compound	symmetry	case	functional	remark	calculated band gap [eV]	expt.
NbK2FrO4	I-42m	-	SCAN	-	4.1	-
CuNiO2	Pmmm	-	HSE06	-	0.0	CuNiO2 (phase not stated): band gap = 2.4 eV (sol-gel film on p-Si)
TiHf3O8	Pm-3m	-	GW (G₀W₀@r2SCAN)	-	3.0	-
pyrite-type platinum dioxide	-	-	MS2	doubtful: so small a gap may close between the k-points	0.1	PtO2 (P-3m1): band gap = 1.3 eV (film, optical)
Ir3FeNb4	I4/mmm	-	r2SCAN-L	-	0.0	-
Al4InN2P3	R3m	+2% biaxial strain in the (0001) plane, other dimensions held	evGW0@r2SCAN	-	0.9	-
Li2RbTlTe2	P4mm	-	WC	-	1.5	-
AgRu2Nb	P4/mmm	-	LDA	-	0.0	-